crystal & space group & system & functional & result & observed \\
\hline
Na-doped SnO (10^19.7 cm⁻³) grown at 250 °C with an anion share of 1 & - & - & VASP (PBEsol with hybrid band edges) & log10 of the hole concentration in cm⁻³ 19.61; common logarithm of the compensating charge per cubic centimetre 14.19 & - \\
layered α-lithium aluminate & - & - & DFT-r2SCAN & mass per unit volume 3.43 g cm⁻³; energy relative to competing phases -86 meV per atom; cohesive energy 5.68 eV atom⁻¹ & density = 3.41 g/cm³ (α) \\
MgAu$_3$ & P6$_3$/mmc & - & DFT-r2SCAN & E$_{form}$ -0.4 eV atom⁻¹ & - \\
barium imide (BaNH) & P4/nmm & (001) slab & r2SCAN+rVV10 & surface energy per unit area 0.2 J/m2 & - \\
MgPd$_2$In$_2$Sn & R3m & - & DFT-r2SCAN & E$_{form}$ -0.5 eV atom⁻¹ & - \\
Zn$_2$GeS$_4$ & I$\bar{4}$ & - & r2SCAN+rVV10 & magnetization M 0.0 Bohr magnetons per atom & - \\
YThN$_2$ & R$\bar{3}$m & (10$\bar{1}$4) slab & DFT-r2SCAN & surface energy per unit area 1.1 J/m2 & - \\
platinum monoboride (PtB) & P$\bar{6}$m2 & - & r2SCAN+rVV10 & mean atomic volume 12 Å³ per atom & PtB (P63/mmc): volume = 9.91 Å³/atom (diffraction) \\
zinc ejected from its site in the GaAs lattice & - & - & VASP (LDA) & displacement energy E$_d$ 5.76 eV; knock-on threshold electron energy 150 keV; Frenkel defect energy 3.36 eV; energy barrier for return 0.217 eV & - \\
Th2ZrIr3Sn3 & Amm2 & - & DFT-PBEsol & mean atomic volume 21 Å³ per atom & - \\
KSi(CN2)N & Pca21 & - & DFT-r2SCAN & mean atomic volume 14 Å³ per atom & - \\
Rh$_5$AuBe$_4$ & P4/mmm & (001) slab & RPBE & DFT (RPBE) adsorption energy for N* -0.61 eV; DFT (RPBE) adsorption energy for O* 0.47 eV; RPBE adsorption energy difference E$_{ads}$(N) − E$_{ads}$(O) -1.09 eV & - \\